Simulation summary

When rhombohedral Al2PAs [R3m, No. 160] is calculated with GGA-PBE, the average electron effective mass is 0.33 m0.

We ran PET-OMAD-S (machine-learned potential) on tetragonal Al3P2As [I-4m2, No. 119] (remark: without LO-TO splitting) and found that its ω_max(Γ) is 431 1/cm.

We ran PET-OMat-S (machine-learned potential) on trigonal GeSiO4 [P321, No. 150] (-2% biaxial strain in the (0001) plane) and found that its average volume per atom is 16.6 Å³/atom.

We ran GGA-PBEsol on In2GaAlSb4 [R3m] (+1% biaxial strain in the (0001) plane) and found that its average volume per atom is 32.2 Å³/atom.

We ran r²SCAN on HfTi3Se5O3 [Pmm2] (on the lattice of HfTa3Se5O3) and found that its calculated bandgap energy is 0.00 eV.

We ran GGA-PBE on marcasite-type osmium diphosphide (+0.8% uniaxial strain along [010]) (remark: without LO-TO splitting) and found that its ω_max(Γ) is 518 1/cm.

We ran GGA-PBEsol on MoAs [P63/mmc] and found that its theoretical density is 8.976 g cm⁻³, its mean nearest-neighbour distance is 2.538 angstrom, its lattice parameter a is 3.300 angstrom, its unit-cell edge length c is 6.705 angstrom and its average As-site bond length (6 nearest neighbors) is 2.538 angstrom.

We ran GGA-PBE on cubic calcium zirconate [Pm-3m, No. 221] (remark: doubtful) and found that its reciprocal of the direction-averaged inverse hole effective mass is 1.287 m0.

When a 2D form of HfTiS2Se2 (+1.6% uniaxial strain along a shortest lattice vector) is calculated with PBEsol+SOC (remark: doubtful), the E_vac − EF is 5.45 eV.

We ran GGA-PBEsol on monoclinic LiCu3Al4O8 [C2, No. 5] and found that its E_f is -2.15 eV atom⁻¹.

We ran GGA-PBEsol on Pb3Sn2MgS6 [P4mm] (at 0.5 GPa) and found that its average volume per atom is 23.8 Å³/atom.

When dolomite-type BaB2TiO6 (+3% uniaxial strain along [0001], other dimensions held) is calculated with GGA-PBEsol (remark: without LO-TO splitting), the ω_max(Γ) is 1201 1/cm.

When NaAgO (I4/mmm) is measured, the volume is 17.43 Å³/atom (diffraction). We ran MACE-MPA-0 (machine-learned potential) on tetragonal NaAgO [I4/mmm, No. 139] (started as I4/mmm) and found that its average volume per atom is 18.3 Å³/atom.

When Ti4Fe2CN [P-3m1] is calculated with GGA-PBE, the average DOS within approximately ±0.2 eV of the Fermi level is 0.604 states/eV per atom, the DOS spin polarization near EF is -6.46 % and the largest atomic spin magnetic moment is 1.088 μB.

We ran HSE06@PBE on Li2Zn2PAs [R3m] (+1.2% biaxial strain in the (0001) plane) and found that its calculated direct band gap is 1.621 eV.

We ran GFN1-xTB (tight binding) on rhombohedral SiGe [R3m, No. 160] and found that its average volume per atom is 23.1 Å³/atom.

We ran GGA-PBEsol on a sheet of AsSbSe3 and found that its lowest optical phonon frequency at Γ (imaginary shown as negative) is 56.84 1/cm.

We ran GGA-PBE on ZrHfN2 [Pmmn] (on the lattice of ZrTiN2) and found that its average DOS within approximately ±0.2 eV of the Fermi level is 0.288 states/eV per atom.

When tetragonal BiYO2Te [I4mm, No. 107] (+0.8% uniaxial strain along [100]) is calculated with optB88-vdW, the calculated direct band gap is 1.542 eV.

When rhombohedral V2WTa2C5 [R-3m, No. 166] is calculated with GGA-PBEsol, the theoretical density is 11.77 g cm⁻³, the mean nearest-neighbour distance is 2.141 angstrom, the lattice parameter a is 3.054 angstrom, the unit-cell edge length c is 37.08 angstrom and the average Ta-site bond length (6 nearest neighbors) is 2.192 angstrom.

When rhombohedral Bi2RuFeO6 [R3, No. 146] (-4.5% biaxial strain in the (0001) plane, other dimensions held) is calculated with GGA-PBE, the mean nearest-neighbour distance is 2.037 angstrom, the min. Fe–1NN distance is 1.936 angstrom and the distance from iron to the furthest atom in its first coordination sphere is 2.049 angstrom.

When monoclinic Sn2GeSi5 [Pm, No. 6] (+3% biaxial strain in the (100) plane) is calculated with r2SCAN+rVV10, the calculated bandgap energy is 0.00 eV.

Experiment gives unstrained BAs (F-43m) a volume of 13.63 Å³/atom (diffraction). When cubic boron arsenide (-2.4% biaxial strain in the (001) plane) is calculated with GGA-PBEsol, the average volume per atom is 13.1 Å³/atom.

We ran GGA-PBE on trigonal In3P2As [P3m1, No. 156] and found that its E_f is -0.24 eV atom⁻¹.

We ran r²SCAN on a 2D form of ZrSeTe (-1.5% biaxial strain in its plane) (remark: doubtful) and found that its E_vac − EF is 4.90 eV.

When ScAlO3 (Pnma) is measured, the volume is 9.30 Å³/atom (293 K, diffraction). When monoclinic scandium aluminate (ScAlO3) [Cc, No. 9] is calculated with MACE-MPA-0 (machine-learned potential), the average volume per atom is 14.9 Å³/atom.

When orthorhombic WTiSi2 [Pmc2_1, No. 26] (+1.5% uniaxial strain along [010]) is calculated with PET-OMat-S (machine-learned potential), the strain energy per atom is 3.244 meV/atom and the uniaxial stress (+ tensile, − compressive) is 4.809 GPa.

When orthorhombic Ag3Cu3Sn2 [Pmm2, No. 25] is calculated with PET-MAD-S 1.6 (machine-learned potential), the E_f is 0.10 eV atom⁻¹.

When 1T-TiSe2 [P-3m1] (at 1.5 GPa) is calculated with LDA, the average DOS within approximately ±0.2 eV of the Fermi level is 0.319 states/eV per atom and the ⟨vF⟩ is 4.692 10⁵ m/s.

When rhombohedral dimolybdenum nitride (Mo2N) [R-3m, No. 166] (-2.25% biaxial strain in the (0001) plane) is calculated with GGA-PBE, the average DOS within approximately ±0.2 eV of the Fermi level is 0.564 states/eV per atom, the ⟨vF⟩ is 4.070 10⁵ m/s and the direction-averaged in-plane stress σip (positive for tension) is -12.65 GPa.

When orthorhombic GdReB4 [Pbam, No. 55] is calculated with PBE+U, the average volume per atom is 10.6 Å³/atom.

Experiment gives Ta5N6 (P63/mcm) a volume of 10.92 Å³/atom (diffraction). We ran SevenNet-0 (machine-learned potential) on hexagonal Ta5N6 [P6_3/mcm, No. 193] and found that its average volume per atom is 11.2 Å³/atom.